First-principles data

tetragonal molybdenum dioxide
functional: r2SCAN+U
thermal expansion coefficient along the a axis at room temperature: 4.4 10⁻⁶/K
coefficient of linear thermal expansion (CLTE) parallel to b at room temperature: 4.4 10⁻⁶/K
lattice thermal expansion coefficient (1/c)(dc/dT) at room temperature: 3.3 10⁻⁶/K

copper mercury tin sulfide (Cu2HgSnS4) (space group I-42m)
functional: r²SCAN
thermal expansion coefficient along the a axis at room temperature: 11.3 10⁻⁶/K
coefficient of linear thermal expansion (CLTE) parallel to b at room temperature: 11.3 10⁻⁶/K
lattice thermal expansion coefficient (1/c)(dc/dT) at room temperature: 6.8 10⁻⁶/K

lithium tantalum niobium oxide (Li4Ta3NbO12) (space group R3)
functional: r²SCAN
thermal expansion coefficient along the a axis at room temperature: 15.8 10⁻⁶/K
coefficient of linear thermal expansion (CLTE) parallel to b at room temperature: 15.8 10⁻⁶/K
lattice thermal expansion coefficient (1/c)(dc/dT) at room temperature: 3.2 10⁻⁶/K

Ti4GeSi3 (space group P21/m)
functional: r²SCAN
thermal expansion coefficient along the a axis at room temperature: 7.1 10⁻⁶/K
coefficient of linear thermal expansion (CLTE) parallel to b at room temperature: 8.3 10⁻⁶/K
lattice thermal expansion coefficient (1/c)(dc/dT) at room temperature: 10.3 10⁻⁶/K

cinnabar (HgS) (space group P3221)
functional: r2SCAN+rVV10
thermal expansion coefficient along the a axis at room temperature: 15.9 10⁻⁶/K
coefficient of linear thermal expansion (CLTE) parallel to b at room temperature: 15.9 10⁻⁶/K
lattice thermal expansion coefficient (1/c)(dc/dT) at room temperature: 21.0 10⁻⁶/K
observed: linear thermal expansion coefficient = 18.1 10⁻⁶/K (in the basal plane, 293 to 473 K), linear thermal expansion coefficient = 22 10⁻⁶/K (cinnabar, single crystal, along c)

α-gallium
functional: r²SCAN
thermal expansion coefficient along the a axis at room temperature: 31.0 10⁻⁶/K
coefficient of linear thermal expansion (CLTE) parallel to b at room temperature: 13.4 10⁻⁶/K
lattice thermal expansion coefficient (1/c)(dc/dT) at room temperature: 10.6 10⁻⁶/K
observed: linear thermal expansion coefficient = 18 10⁻⁶/K (α, orthorhombic, 293 K), linear thermal expansion coefficient = 18 10⁻⁶/K (polycrystal, 298 K, CRC Handbook value)

Ba2MgGe2O7 (space group P-421m)
functional: r²SCAN
thermal expansion coefficient along the a axis at room temperature: 7.0 10⁻⁶/K
coefficient of linear thermal expansion (CLTE) parallel to b at room temperature: 7.0 10⁻⁶/K
lattice thermal expansion coefficient (1/c)(dc/dT) at room temperature: 11.4 10⁻⁶/K

β-molybdenum diboride (space group R-3m)
functional: r²SCAN
thermal expansion coefficient along the a axis at room temperature: 4.1 10⁻⁶/K
coefficient of linear thermal expansion (CLTE) parallel to b at room temperature: 4.1 10⁻⁶/K
lattice thermal expansion coefficient (1/c)(dc/dT) at room temperature: 6.2 10⁻⁶/K
observed: linear thermal expansion coefficient = 5.8 10⁻⁶/K (in the basal plane, 300 K, high-temperature X-ray powder diffraction), linear thermal expansion coefficient = 6.8 10⁻⁶/K (powder, along c, 300 K, high-temperature X-ray diffraction)

MgS2O7 (space group P-1)
functional: r²SCAN
thermal expansion coefficient along the a axis at room temperature: 8.6 10⁻⁶/K
coefficient of linear thermal expansion (CLTE) parallel to b at room temperature: -1.0 10⁻⁶/K
lattice thermal expansion coefficient (1/c)(dc/dT) at room temperature: 16.8 10⁻⁶/K

iridium trifluoride (IrF3) (space group R-3c)
functional: r²SCAN
thermal expansion coefficient along the a axis at room temperature: 7.0 10⁻⁶/K
coefficient of linear thermal expansion (CLTE) parallel to b at room temperature: 7.0 10⁻⁶/K
lattice thermal expansion coefficient (1/c)(dc/dT) at room temperature: 18.5 10⁻⁶/K

BaSF (space group C2/m)
functional: r²SCAN
thermal expansion coefficient along the a axis at room temperature: 19.4 10⁻⁶/K
coefficient of linear thermal expansion (CLTE) parallel to b at room temperature: 18.6 10⁻⁶/K
lattice thermal expansion coefficient (1/c)(dc/dT) at room temperature: 16.8 10⁻⁶/K

GdVO4 (space group I41/a)
functional: r²SCAN
thermal expansion coefficient along the a axis at room temperature: 4.8 10⁻⁶/K
coefficient of linear thermal expansion (CLTE) parallel to b at room temperature: 4.8 10⁻⁶/K
lattice thermal expansion coefficient (1/c)(dc/dT) at room temperature: 10.8 10⁻⁶/K
observed: GdVO4 (I41/amd): linear thermal expansion coefficient = 4.05 10⁻⁶/K (powder, in the basal plane, 303 to 1173 K, high-temperature X-ray diffraction); GdVO4 (zircon, I41/amd): linear thermal expansion coefficient = 7.3 10⁻⁶/K (single crystal, along c)

magnesium molybdenum oxide (Mg2Mo3O8) (space group P63mc)
functional: r2SCAN+U
thermal expansion coefficient along the a axis at room temperature: 5.3 10⁻⁶/K
coefficient of linear thermal expansion (CLTE) parallel to b at room temperature: 5.3 10⁻⁶/K
lattice thermal expansion coefficient (1/c)(dc/dT) at room temperature: 6.7 10⁻⁶/K

tungsten digermanide (WGe2) (space group Pnma)
functional: r²SCAN
thermal expansion coefficient along the a axis at room temperature: 7.9 10⁻⁶/K
coefficient of linear thermal expansion (CLTE) parallel to b at room temperature: 6.0 10⁻⁶/K
lattice thermal expansion coefficient (1/c)(dc/dT) at room temperature: 8.0 10⁻⁶/K

niobium boride (Nb2B3) (space group Cmcm)
functional: r²SCAN
thermal expansion coefficient along the a axis at room temperature: 7.8 10⁻⁶/K
coefficient of linear thermal expansion (CLTE) parallel to b at room temperature: 4.3 10⁻⁶/K
lattice thermal expansion coefficient (1/c)(dc/dT) at room temperature: 4.4 10⁻⁶/K

zirconium titanium arsenide (ZrTiAs) (space group I4/mmm)
functional: r²SCAN
thermal expansion coefficient along the a axis at room temperature: 9.9 10⁻⁶/K
coefficient of linear thermal expansion (CLTE) parallel to b at room temperature: 9.9 10⁻⁶/K
lattice thermal expansion coefficient (1/c)(dc/dT) at room temperature: 4.1 10⁻⁶/K

zirconium copper germanide (ZrCuGe2) (space group P4/nmm)
functional: r²SCAN
thermal expansion coefficient along the a axis at room temperature: 13.5 10⁻⁶/K
coefficient of linear thermal expansion (CLTE) parallel to b at room temperature: 13.5 10⁻⁶/K
lattice thermal expansion coefficient (1/c)(dc/dT) at room temperature: 6.3 10⁻⁶/K

titanium gallium carbide (Ti3GaC2) (space group P63/mmc)
functional: r²SCAN
thermal expansion coefficient along the a axis at room temperature: 6.7 10⁻⁶/K
coefficient of linear thermal expansion (CLTE) parallel to b at room temperature: 6.7 10⁻⁶/K
lattice thermal expansion coefficient (1/c)(dc/dT) at room temperature: 7.6 10⁻⁶/K

niobium arsenide (NbAs) (space group I41md)
functional: r²SCAN
thermal expansion coefficient along the a axis at room temperature: 6.3 10⁻⁶/K
coefficient of linear thermal expansion (CLTE) parallel to b at room temperature: 6.3 10⁻⁶/K
lattice thermal expansion coefficient (1/c)(dc/dT) at room temperature: 7.0 10⁻⁶/K

yttrium orthoaluminate (YAlO3) (space group Pnma)
functional: r²SCAN
thermal expansion coefficient along the a axis at room temperature: 2.9 10⁻⁶/K
coefficient of linear thermal expansion (CLTE) parallel to b at room temperature: 8.8 10⁻⁶/K
lattice thermal expansion coefficient (1/c)(dc/dT) at room temperature: 8.8 10⁻⁶/K
observed: linear thermal expansion coefficient = 9 10⁻⁶/K (perovskite, single crystal)

strontium nickel platinum oxide (Sr3NiPtO6) (space group R-3c)
functional: r2SCAN+U
thermal expansion coefficient along the a axis at room temperature: 13.1 10⁻⁶/K
coefficient of linear thermal expansion (CLTE) parallel to b at room temperature: 13.1 10⁻⁶/K
lattice thermal expansion coefficient (1/c)(dc/dT) at room temperature: 11.2 10⁻⁶/K

barium niobium oxide (Ba2Nb5O9) (space group P4/mmm)
functional: r²SCAN
thermal expansion coefficient along the a axis at room temperature: 7.1 10⁻⁶/K
coefficient of linear thermal expansion (CLTE) parallel to b at room temperature: 7.1 10⁻⁶/K
lattice thermal expansion coefficient (1/c)(dc/dT) at room temperature: 7.3 10⁻⁶/K

rhombohedral bismuth (space group R-3m)
functional: r2SCAN+rVV10
thermal expansion coefficient along the a axis at room temperature: 7.8 10⁻⁶/K
coefficient of linear thermal expansion (CLTE) parallel to b at room temperature: 7.8 10⁻⁶/K
lattice thermal expansion coefficient (1/c)(dc/dT) at room temperature: 22.0 10⁻⁶/K
observed: linear thermal expansion coefficient = 12 10⁻⁶/K (in the basal plane, 298 K, approximate), linear thermal expansion coefficient = 15.37 10⁻⁶/K (along c, 273 K)

MoB (space group I41/amd)
functional: r²SCAN
thermal expansion coefficient along the a axis at room temperature: 6.0 10⁻⁶/K
coefficient of linear thermal expansion (CLTE) parallel to b at room temperature: 6.0 10⁻⁶/K
lattice thermal expansion coefficient (1/c)(dc/dT) at room temperature: 4.5 10⁻⁶/K

SrPdSn3 (space group I4mm)
functional: r²SCAN
thermal expansion coefficient along the a axis at room temperature: 17.1 10⁻⁶/K
coefficient of linear thermal expansion (CLTE) parallel to b at room temperature: 17.1 10⁻⁶/K
lattice thermal expansion coefficient (1/c)(dc/dT) at room temperature: 10.1 10⁻⁶/K

platinum manganese (MnPt) (space group P4/mmm)
functional: r²SCAN
thermal expansion coefficient along the a axis at room temperature: 12.9 10⁻⁶/K
coefficient of linear thermal expansion (CLTE) parallel to b at room temperature: 12.9 10⁻⁶/K
lattice thermal expansion coefficient (1/c)(dc/dT) at room temperature: 5.6 10⁻⁶/K

Cu2BeGeS4 (space group I-42m)
functional: r²SCAN
thermal expansion coefficient along the a axis at room temperature: 7.0 10⁻⁶/K
coefficient of linear thermal expansion (CLTE) parallel to b at room temperature: 7.0 10⁻⁶/K
lattice thermal expansion coefficient (1/c)(dc/dT) at room temperature: 14.9 10⁻⁶/K

barium zirconium nitride (BaZrN2) (space group P4/nmm)
functional: r²SCAN
thermal expansion coefficient along the a axis at room temperature: 7.0 10⁻⁶/K
coefficient of linear thermal expansion (CLTE) parallel to b at room temperature: 7.0 10⁻⁶/K
lattice thermal expansion coefficient (1/c)(dc/dT) at room temperature: 9.6 10⁻⁶/K

magnesium hafnium oxide (MgHf2O5) (space group Cmcm)
functional: r²SCAN
thermal expansion coefficient along the a axis at room temperature: 3.7 10⁻⁶/K
coefficient of linear thermal expansion (CLTE) parallel to b at room temperature: 4.9 10⁻⁶/K
lattice thermal expansion coefficient (1/c)(dc/dT) at room temperature: 7.7 10⁻⁶/K

orthorhombic-II hafnium oxide
functional: r²SCAN
thermal expansion coefficient along the a axis at room temperature: 10.7 10⁻⁶/K
coefficient of linear thermal expansion (CLTE) parallel to b at room temperature: 13.2 10⁻⁶/K
lattice thermal expansion coefficient (1/c)(dc/dT) at room temperature: 1.2 10⁻⁶/K
observed: HfO2 (P21/c): linear thermal expansion coefficient = 5.27 10⁻⁶/K (295 K, compiled room-temperature measurements); HfO2 (phase not stated): linear thermal expansion coefficient = 5.85 10⁻⁶/K

zinc vanadium oxide (ZnV2O4) (space group I41/a)
functional: r2SCAN+U
thermal expansion coefficient along the a axis at room temperature: 3.8 10⁻⁶/K
coefficient of linear thermal expansion (CLTE) parallel to b at room temperature: 3.8 10⁻⁶/K
lattice thermal expansion coefficient (1/c)(dc/dT) at room temperature: 8.9 10⁻⁶/K

hexagonal GST (space group P-3m1)
functional: r2SCAN+rVV10
thermal expansion coefficient along the a axis at room temperature: 10.5 10⁻⁶/K
coefficient of linear thermal expansion (CLTE) parallel to b at room temperature: 10.5 10⁻⁶/K
lattice thermal expansion coefficient (1/c)(dc/dT) at room temperature: 31.0 10⁻⁶/K
observed: Ge2Sb2Te5 (phase not stated): linear thermal expansion coefficient = 23.5 10⁻⁶/K (300 to 900 K)